Gd2CCl (R-3m): calculated and measured properties

### Lattice constant c
| source | value | notes |
|---|---|---|
| DFT (PBEsol) | 20.04 Å | calculated |
| lab | 20.308 Å | X-ray powder diffraction |

### Lattice constant a
| source | value | notes |
|---|---|---|
| DFT (PBEsol) | 3.646 Å | calculated |
| lab | 3.69 Å | - |